Simulation summary

TaNb2Sn (P42/mmc) by PBE => magnetic moment per atom 0.00 Bohr magnetons per atom
PbBaBr₄ (I4₁/amd) by r²SCAN+rVV10 => V/N 35.0 Å3/atom
Ir₆Ce₂Ge (R3̄m) by PBE => V/N 18.0 Å3/atom
rock-salt CaSe (Fm3̄m) by HSEsol => computed min. direct gap 3.92 eV, ρ_calc 3.88 g/cm^3, energy relative to competing phases -374 meV atom⁻¹ [observed: smallest direct gap = 4.9 eV (NaCl structure, 2 K, at X), density = 3.82 g/cm³]
MgPdTe (F-43m) by PBE => ρ_calc 6.51 g/cm^3, energy relative to competing phases -11 meV atom⁻¹, cohesive energy 3.22 eV per atom, density of states at the Fermi energy 0.07 per eV per atom
Fe₇O₁₀ (C2/m) by r²SCAN+U => magnetic moment per atom 0.00 Bohr magnetons per atom
NaKCsSb (P6̄m2) by PBE => formation enthalpy -0.33 eV per atom
Be₃As₂ (Ia3̄) by r2SCAN => ρ_calc 3.95 g/cm^3, energy relative to competing phases 31 meV atom⁻¹, cohesive energy 3.57 eV per atom
wurtzite MnSe by r2SCAN => magnetic moment per atom 0.00 Bohr magnetons per atom
Ca3Co5O10 (P-1) by r²SCAN+U => computed energy band gap 1.98 eV
PdNiRb₂F₆ (R3̄m) by r²SCAN+U => magnetic moment per atom 0.00 Bohr magnetons per atom
KCuF4 (Cmcm) by HSE06 => ρ_calc 3.36 g/cm^3
Zn₁₇Np₂ (R3̄m) by r2SCAN => max. atomic moment 3.76 μ_B, μ_0M 0.00 T, abs(P(E_F)) 0.0 %, energy by which FM order is favored over the best competing order -17 meV per magnetic atom
RuB₃ (P6̄m2) by PBEsol => V/N 8.1 Å3/atom
ZnNa₂As (Cmcm) by PBE => V/N 22.9 Å3/atom
HfO₂ (Pca2₁) by HSE06 => computed energy band gap 6.08 eV [observed: HfO2 (monoclinic, P21/c): band gap = 6.0 eV (approximate)]
MnKSbO₄ (P4/nmm) by r²SCAN+U => magnetic moment per atom 0.00 Bohr magnetons per atom
TlSrScF6 (F-43m) by r²SCAN0 => computed energy band gap 7.95 eV
InScN₂ (Pna2₁) by r2SCAN => magnetic moment per atom 0.00 Bohr magnetons per atom
Mn2AlNbO6 (R3) by r²SCAN+U => formation enthalpy -2.72 eV per atom
UScO₄ (Ibam) by HSE06 => computed energy band gap 3.02 eV
skutterudite RhSb₃ by r2SCAN => ρ_calc 7.70 g/cm^3, energy relative to competing phases -65 meV atom⁻¹, cohesive energy 3.71 eV per atom [observed: density = 7.9 g/cm³ (skutterudite, 298 K, X-ray density)]
TlSm (Cmcm) by PBE => formation enthalpy -0.35 eV per atom
CuK₂P (Cmcm) by PBE => magnetic moment per atom 0.00 Bohr magnetons per atom
Tl3Be2Br11 (P321) by DD-RSH-CAM with spin-orbit coupling => computed E_g^dir − E_g (DD-RSH-CAM) 0.13 eV
LuLiOF₂ (P2₁/c) by r2SCAN => ρ_calc 6.75 g/cm^3, energy relative to competing phases 30 meV atom⁻¹, cohesive energy 5.83 eV per atom
Rb2CrCl4 (P42/mnm) by r²SCAN+rVV10 => magnetic moment per atom 0.00 Bohr magnetons per atom
elpasolite GaKCs₂F₆ by HSE06 => V/N 18.6 Å3/atom
MnAs (Fm-3m) by HSE06 => max. atomic moment 4.23 μ_B, μ_0M 1.26 T, energy by which FM order is favored over the best competing order 73 meV per magnetic atom [observed: MnAs (P63/mmc): ordered moment = 3.3 μB (for Mn, at 4 K, by neutron diffraction), saturation magnetisation = 1.09 T (low temperature, T to 0 K)]
La₂GeI₂ (R3̄m) by PBE => V/N 41.2 Å3/atom [observed: volume = 37.51 Å³/atom (diffraction)]
Yb2NiH (Cmcm) by r2SCAN (remark: the magnetic order is undecided) => magnetic moment per atom 0.08 Bohr magnetons per atom
Cr₂BiAgO₈ (I4̄) by r2SCAN => formation enthalpy -1.54 eV per atom